First-principles data

Pt3Sb (I4/mmm) was studied in DFT-r2SCAN, where its calculated band gap equals 0.00 eV.
LiPd₂H (No. 139) was studied in DFT-PBEsol, where its phonon-limited resistivity at 300 K equals 4.3 μΩ cm.
Within DFT-r2SCAN, Pt4Al4Si3 (P-43m) is found to have a net moment of 0.00 μB/atom.
Li2CaMgCl6 (R3) was studied in DFT-r2SCAN, where its energy of formation equals -2.28 eV/atom.
NaCaScF₆ (No. 143) (compare: mixture) was studied in PBE against the same mixture, where its energy in PBE above the mixture of its competing phases equals 74 meV per atom.
Within DFT-r2SCAN, PrMgPd₂ (No. 225) (remark: 4f moments left out) is found to have a net moment of 0.00 μB/atom.
BiAl(BO₃)₂ (No. 148) was studied in DFT-r2SCAN, where its electronic permittivity equals 3.91, its lowest optical vibration at Γ equals 120 cm⁻¹ and its highest vibration at Γ, with the longitudinal shift equals 1387 cm⁻¹.
Hf2Ru3Sb2 (R3m) was studied in DFT-PBE, where its calculated least direct gap equals 0.46 eV.
LiCuAl (No. 189) was studied in PBEsol, at 300 K with vibrations, where its volume at 300 K with vibrations by PBEsol equals 13.46 Å³ per atom.
Within a learned potential, harmonic, on a structure that the potential relaxed and DFT didn't, K₂Ga₂As₂O₇ (No. 164) is found to have a lowest optical phonon at Γ (negative if imaginary) by a learned potential of 48 cm⁻¹, a highest phonon at Γ without the LO shift by a learned potential of 983 cm⁻¹, a lowest phonon among the waves that double the cell (negative if imaginary) by a learned potential of 27 cm⁻¹, a most imaginary phonon (negative, or 0 if there is none) by a learned potential of 0 cm⁻¹, a top of the phonon spectrum by a learned potential of 1007 cm⁻¹ and a mean phonon frequency by a learned potential of 336 cm⁻¹.
ZrGeO₄ (No. 109) was studied in DFT-r2SCAN, where its volume equals 11.1 Å³/atom. Measurements on ZrGeO4 (I41/a) find a volume of 10.41 Å³/atom (diffraction).
Within r2SCAN+D4, WMoSe4 (P-6m2) is found to have a volume of 22.6 Å³/atom.
Ba₂SeO₅ (No. 107) was studied in DFT-r2SCAN, where its volume equals 17.1 Å³/atom.
Within DFT-r2SCAN, Li₂SiSeS₄ (No. 62) is found to have a calculated band gap of 1.81 eV.
Within rev-vdW-DF2, Sr₂Bi₂IBr (No. 99) is found to have a volume of 33.7 Å³/atom.
Within G0W0@r2SCAN (with r2SCAN's spin-orbit coupling added), alpha-CsSnBr₃ is found to have a calculated least direct gap by G0W0 with spin-orbit coupling of 0.83 eV and a calculated excess of the least direct gap over the band gap by G0W0 with spin-orbit coupling of 0.00 eV.
VB₄ (No. 71) was studied in DFT-r2SCAN, where its volume equals 7.8 Å³/atom.
CeNbO₄ (No. 15) was studied in DFT-r2SCAN, where its energy of formation equals -3.39 eV/atom.
Within DFT-r2SCAN, CoRuP₂ (No. 31) is found to have an energy of formation of -0.11 eV/atom.
Within DFT-r2SCAN, MnRhGe (Pnma) is found to have a spin polarisation of the current of 53 %, a lowest plasma frequency of any direction of 3.06 eV, a highest plasma frequency of any direction of 3.09 eV, a resistivity times mean free path of 26.0 10⁻¹⁶ Ω m², a resistivity times mean free path, along the best axis of 25.0 10⁻¹⁶ Ω m² and a resistivity times mean free path, along the worst axis of 27.7 10⁻¹⁶ Ω m².
Within DFT-r2SCAN, Li₂Zn₃SiAs₄ (No. 121) is found to have an energy of formation of -0.41 eV/atom.
Sr3CuZnN3 (I4mm) was studied in DFT-r2SCAN, where its energy of formation equals -0.60 eV/atom.
Pa2O2N (P-3m1) was studied in linear response in PBEsol, where its electron-phonon coupling λ equals 0.32.
Within DFT-r2SCAN, K₃PS₃ (No. 160) is found to have a volume of 27.5 Å³/atom.